rhombohedral lead metastannate (space group R-3) was studied in evGW0@PBEsol, where its calculated band-gap energy equals 4.54 eV. In experiments on PbSnO3 (Fd-3m), the band gap is 2.8 eV (powder, UV-vis diffuse reflectance).
T′-La2PdO4 (space group I4/mmm) (on the lattice of La2CuO4) was studied in PBEsol+SOC, where its calculated band-gap energy equals 0.00 eV.
Within HSE03, monoclinic GeTiO3 (space group P2_1/m) is found to have a calculated band-gap energy of 3.19 eV.
tetragonal ordered LaCoSn0.5Si0.5 (space group P4mm) was studied in PBEsol+SOC, where its calculated band-gap energy equals 0.00 eV.
MgSeO4 (space group I-4) (-1.5% biaxial strain in the (001) plane) was studied in r2SCAN+D4, where its calculated band-gap energy equals 5.01 eV.
Within HSEsol, triclinic ordered Na0.75Li0.25HSe (space group P1) is found to have a calculated band-gap energy of 3.63 eV.
Within LDA, ZrTiHf2O8 (space group Immm) is found to have a calculated band-gap energy of 2.63 eV.
monoclinic yttrium scandate (space group P2_1/m) (on the lattice of LaScO3) was studied in RS-DDH, where its calculated band-gap energy equals 5.80 eV. Experimentally, YScO3 (amorphous) has a band gap of 6.0 eV (film).
Within r2SCAN, monoclinic Pd5Ge (space group C2/m) (on the lattice of Ni5Ge) is found to have a calculated band-gap energy of 0.00 eV.
Within SCAN0, monoclinic NaAlSnTe2Se2 (space group C2) is found to have a calculated band-gap energy of 3.22 eV.
Within HSE06, orthorhombic RbLiHgTe2 (space group Cmme) is found to have a calculated band-gap energy of 2.25 eV.
trigonal MgCdZnO3 (space group P3m1) (at 5 GPa) was studied in HSE06, where its calculated band-gap energy equals 1.89 eV.